PbGe3O8 [C2/m], -1.6% uniaxial strain along [010] | DFT (r2SCAN) | lattice constant a 9.043 Å | lattice constant b 5.950 Å | lattice constant c 4.622 Å | density 7.387 g/cm³ | mean distance to the nearest neighbour 1.902 Å | shortest distance from Pb to its first shell of neighbours 2.101 Å
Nb₄Co₃Ni₃Cu₂ [Pm], (001) biaxial strain, ε = -0.8% | DFT (r2SCAN) | lattice constant a 4.741 Å | lattice constant b 7.613 Å | lattice constant c 4.818 Å | density 9.327 g/cm³ | mean distance to the nearest neighbour 2.464 Å | shortest distance from Nb to its first shell of neighbours 2.681 Å
MnCo3Ga2 [P-3m1], at 3 GPa | DFT (r2SCAN) | lattice constant a 4.006 Å | lattice constant c 9.842 Å | density 9.012 g/cm³ | mean distance to the nearest neighbour 2.422 Å | shortest distance from Mn to its first shell of neighbours 2.440 Å | longest distance from Mn to its first shell of neighbours 2.508 Å
Sc6WO12 [R-3], at 1.5 GPa | DFT (r2SCAN) | lattice constant a 9.243 Å | lattice constant c 8.732 Å | density 4.978 g/cm³ | mean distance to the nearest neighbour 1.996 Å | shortest distance from O to its first shell of neighbours 1.924 Å | longest distance from O to its first shell of neighbours 2.211 Å [experiment: Sc6WO12 (R-3) at ambient pressure: a = 9.321, c = 8.82 Å (diffraction)]